First-principles data

When Hf₂N₂BrI (Pmm2, no. 25) is calculated with B1WC, the theoretical band-gap energy is 2.75 eV.
When ZnAu2Ga (P63/mmc) is calculated with DFT-HSE06, the theoretical band-gap energy is 0.00 eV.
When Sc₄InY₂As₇ (R3̄m, no. 166) (external pressure of 4.5 GPa) is calculated with SG4, the theoretical band-gap energy is 0.00 eV.
When TiRu₂MoN₄ (P3m1, no. 156) is calculated with DFT-r2SCAN, the theoretical band-gap energy is 0.00 eV.
When Ba₂SrMgS₄ (P2/m, no. 10) is calculated with DFT-HSE06, the theoretical band-gap energy is 3.01 eV.
We ran DFT-PBEsol on Fe7Pt2Pd5 (P4/mmm) (on the lattice of Fe7Pt2Ni5) and found that its theoretical band-gap energy is 0.00 eV.
When silver chromium thiophosphate (P2/c, no. 13) (ε_[001] = -1.2%, uniaxial) is calculated with HSE12s (remark: not the ground state), the theoretical band-gap energy is 2.24 eV. When unstrained AgCrP2S6 (P2/c) is measured, the optical gap is 1.32 eV (300 K, absorption onset from transmission and reflection).
When Ge₂Sb₂Se₅ (P3m1, no. 156) is calculated with DFT-HSE06, the theoretical band-gap energy is 0.00 eV.
When Li₂AgAsSeS₃ (Cm, no. 8) (+2.4% biaxial strain parallel to (100)) is calculated with AM05, the theoretical band-gap energy is 1.35 eV.
When Cs₂ZrBr₅Cl (I4mm, no. 107) is calculated with DD-RSH-CAM, the theoretical band-gap energy is 5.60 eV.
When SrCaTi₄O₁₀ (P1, no. 1) (-3% biaxial strain parallel to (100)) is calculated with DFT-HSE06, the theoretical band-gap energy is 4.57 eV.
We ran HSE06+D3(BJ) on OBr₂ (I4₁/amd, no. 141) (external pressure of 0.5 GPa) and found that its theoretical band-gap energy is 1.53 eV.
We ran revM06 on POF (P2₁, no. 4) (uniaxial strain ∥ [001]: +3.6%, transverse dimensions constant) and found that its theoretical band-gap energy is 7.24 eV.
When CdHg₄S₃Te₂ (Imm2, no. 44) is calculated with r²SCANh, the theoretical band-gap energy is 0.23 eV.
When Ir₃Pt₂Al₅ (P4/mmm, no. 123) is calculated with DFT-HSE06, the theoretical band-gap energy is 0.00 eV.
We ran DFT-r2SCAN on Cd₂OTe (I4̄2d, no. 122) (-0.75% biaxial strain parallel to (100)) (remark: doubtful: the gap is so narrow that the bands may be crossed or inverted) and found that its theoretical band-gap energy is 0.08 eV.
We ran DFT-PBEsol on nickel orthosilicate spinel (ε_[111] = -0.5%, uniaxial) (remark: doubtful: two programs disagree under PBEsol) and found that its theoretical band-gap energy is 0.78 eV.
When Au₃Ag (Pmm2, no. 25) is calculated with HISS, the theoretical band-gap energy is 0.00 eV.
We ran DFT (LDA) on TaSn₂Pt₂Se₁₀ (P3̄m1, no. 164) and found that its theoretical band-gap energy is 0.00 eV.
We ran DFT-PBEsol on HfV₂WO₁₀ (P4, no. 75) (external pressure of 5 GPa) and found that its theoretical band-gap energy is 1.03 eV.
When Ba₃OS₂ (P3̄m1, no. 164) (P3m1 configuration, 17% heteroatomic pairs) is calculated with DFT-HSE06, the theoretical band-gap energy is 3.03 eV.
When Hg₂Sn₂SeTe₃ (C2/m, no. 12) (at the lattice parameters of Pb₂Sn₂SeTe₃) is calculated with DFT-PBEsol, the theoretical band-gap energy is 0.00 eV.
We ran HSEsol on Ta4Co7Ag (R-3m) (-2% uniaxial strain along [1-100]) and found that its theoretical band-gap energy is 0.00 eV.
When Mg₄Zn₄S₇Se (P3m1, no. 156) (+3% biaxial strain in (101̄0), no Poisson relaxation) is calculated with DD-RSH-CAM, the theoretical band-gap energy is 3.38 eV.
When BaSr2CaMg4Co4Ga8 (I4/mmm) is calculated with DFT-HSE06, the theoretical band-gap energy is 0.00 eV.
We ran GLLB-SC on Cs₄Au₂AsP (Amm2, no. 38) (uniaxial strain ∥ [100]: -2.4%, transverse dimensions constant) and found that its theoretical band-gap energy is 2.15 eV.
When CdGa₄P₄Se (Cm, no. 8) is calculated with B3LYP, the theoretical band-gap energy is 2.39 eV.
When tetragonal CsAuBr₃ perovskite is calculated with HSE06@PBE, the theoretical band-gap energy is 1.05 eV. Measurements on it find a band gap of 1.6 eV.
We ran HSE06+D3 on C3H12GaN (R3m) (at 4 GPa) and found that its theoretical band-gap energy is 6.70 eV.
When HfMoN2 (P-6m2) (-1.5% biaxial strain in the (10-10) plane) is calculated with DFT-PBEsol, the theoretical band-gap energy is 0.00 eV.
We ran HSE06+D3 on tantalum pentafluoride (P4/n, no. 85) (at the lattice parameters of VF₅) and found that its theoretical band-gap energy is 8.21 eV.
We ran DFT (LDA) on In2ZnN (Cmcm) (-1.5% uniaxial strain along [100]) and found that its theoretical band-gap energy is 0.00 eV.